First-principles data

Task: estimate the r²SCAN result for HfTiO in P2/m (1 + 1 superlattice).
Answer: volume 13.7 A^3/atom

Task: estimate the PET-OMat-S (machine-learned potential) result for tetragonal V2FeRu in No. 123 (m/n superlattice, m = 1, n = 1).
Answer: volume 12.9 A^3/atom

Q: What does HSE give for triclinic Rb2TeSeS4 in No. 1?
A: The volume is 32.6 A^3/atom.

Task: estimate the PET-MAD-S 1.6 (machine-learned potential) result for tetragonal CaCdGa3 in No. 119.
Answer: volume 20.9 A^3/atom

Q: What does GGA-PBEsol give for V4MnCrAl2 in P-4m2 (1 + 1 superlattice)?
A: The volume is 12.6 A^3/atom.

When MnTe (P63/mmc) is measured, the volume is 24.89 Å³/atom (diffraction).
Q: What does PET-OMat-S (machine-learned potential) give for cubic MnTe in No. 225 (remark: not the ground state)?
A: The volume is 23.9 A^3/atom.

Task: estimate the GGA-PBEsol result for HfBiSb in P4/nmm (1 + 1 superlattice).
Answer: volume 25.2 A^3/atom

Task: estimate the r²SCAN result for monoclinic ZrTaV2GeSi in No. 6 (m/n superlattice, m = 2, n = 2).
Answer: volume 15.7 A^3/atom

Q: What does GGA-PBEsol give for tetragonal SrFeCoP2 in No. 119?
A: The volume is 15.8 A^3/atom.

Task: estimate the GGA-PBEsol result for cubic UCo4Sn in No. 216.
Answer: volume 13.4 A^3/atom

Q: What does HISS give for tetragonal LaWN2 in No. 123?
A: The volume is 14.2 A^3/atom.

Task: estimate the HSE result for Cr3Sn in Pm-3n.
Answer: volume 13.2 A^3/atom